First-principles data

crystal & space group & case & expt. & theory & remark & result \\
\hline
intermetallic CrFe$_2$ & - & (10$\bar{1}$0) surface slab, about 10 Å thick ({211} on the underlying cubic axes), with Ru for the outermost Fe & - & PBE & doubtful & work function 4.38 eV \\
CuSn$_5$O$_6$ (copper tin oxide) & P4mm & N-for-O substitution (site 1 of 3), 16.7% N & - & rev-vdW-DF2 & - & density of states within about 0.4 eV of the Fermi level 0.198 states/eV per atom \\
SiGe$_3$N$_4$O$_2$ & P1 & - & - & PBEsol & - & shear modulus (Hill average) 67.02 GPa; Young's modulus (Hill average) 160.3 GPa; highest zone-centre vibration of the computed cell 974.2 cm⁻¹; energy of mixing from Si2N2O and Ge2N2O in the Cmc21 structure 1.592 meV/atom \\
ZrCo6Si6 & P6/mmm & - & - & LDA & - & density 6.853 g/cm³; mean distance to the nearest neighbour 2.331 Å; lattice constant a 4.812 Å; lattice constant c 7.409 Å; mean distance from Si to its 6 nearest neighbours 2.368 Å \\
Sc$_3$AlN$_4$ (scandium aluminum nitride) & C2/m & (010) facet, 6.2 Å film & - & PBE & - & surface energy 2.35 J/m² \\
SnSiO$_4$ & Pmn2$_1$ & (100) facet, 4.5 Å film & - & PBE & - & ionization potential 6.89 eV \\
InGaAl2O6 & R3 & neutral Ga vacancy, 40-atom cell & - & PBE & - & net spin moment of the cell 3 μB; largest spin moment on one atom 0.421 μB \\
2H-WS2 & P63/mmc & neutral O interstitial, 24-atom cell, S-rich & - & r²SCAN & doubtful: it includes the strain energy of another functional's geometry & formation energy 0.09 eV \\
In$_3$PAsSb & Imm2 & (100) facet, 10.9 Å film & - & MACE-MPA-0+D3(BJ) (machine-learned potential) & - & surface energy 0.64 J/m² \\
PtNiO4 & C2/m & sheet, 1 layer & - & PBE+D3(BJ) & - & calculated smallest direct gap 0.543 eV \\
WReSe$_4$ (tungsten rhenium selenide) & P$\bar{1}$ & - & - & PBE+D3(BJ) & - & density of states within about 0.4 eV of the Fermi level 0.307 states/eV per atom \\
AlGa2BP4 & P-42m & - & - & PBEsol & - & density 3.517 g/cm³; mean distance to the nearest neighbour 2.155 Å; lattice constant a 5.242 Å; lattice constant c 5.176 Å; mean distance from Ga to its 4 nearest neighbours 2.341 Å; mean distance from B to its 4 nearest neighbours 2.043 Å \\
famatinite (Cu$_3$SbS$_4$) & - & - & a = 5.384, c = 10.762 Å (tetragonal famatinite, ceramic, 300 K, powder XRD) & r²SCAN & - & lattice constant a 5.372 Å; lattice constant c 10.73 Å \\
MgCdZnO$_3$ (magnesium cadmium zinc oxide) & P3m1 & neutral O vacancy defect (next to 1 Mg and 3 Zn), 24-atom cell & - & HSE06@PBE & - & calculated widest gap near the Fermi level 0.609 eV; calculated gap between filled and empty levels 0.609 eV \\
Ta2O5 & Cmmm & - & Ta2O5 (phase not stated): formation enthalpy -488.8 kcal/mol (298 K, combustion calorimetry) & LDA & doubtful: it includes the strain energy of another functional's geometry & formation energy -3.17 eV per atom \\
pyrite-type ZnSe$_2$ & Pa$\bar{3}$ & (110) facet, 6.6 Å film & - & PBE & doubtful: it includes the strain energy of another functional's geometry & surface energy 0.31 J/m² \\
InAlPSb & P3m1 & (11-20) surface, 4.3 Å film & - & PBEsol & - & electron affinity 3.89 eV \\
PtZnO$_2$ (platinum zinc oxide) & P4/nmm & - & - & LDA & doubtful & hole mass (harmonic mean over directions) 1.929 m_e \\
InGa$_3$N$_4$ (indium gallium nitride) & P3m1 & Fe-for-Ga substitution (site 3 of 3), 1 in 12 & InGa3N4 (alloy, P63mc): band gap 2.55 eV (film, 105 nm, 295 K, optical transmission) & r²SCAN & - & calculated widest gap near the Fermi level 0.810 eV; calculated gap between filled and empty levels 0.810 eV \\
WSiC$_2$ & P3m1 & - & - & PBEsol & - & formation energy 0.20 eV per atom \\
OsRuB$_4$ (osmium ruthenium boride) & Pmm2 & (110) facet, 7.3 Å film & - & r²SCAN & - & work function 5.43 eV \\
Sc2Te3 & R-3m & sheet, 2 layers & - & LDA & - & ionization potential 5.39 eV \\
SnSSe & Imma & (110) facet, 10.6 Å film & - & r2SCAN+D3(BJ) & - & calculated smallest direct gap 0.853 eV \\
β-H$_2$NiO$_2$ & - & freestanding sheet, 2 layers & - & rev-vdW-DF2 & - & ionization potential 2.59 eV \\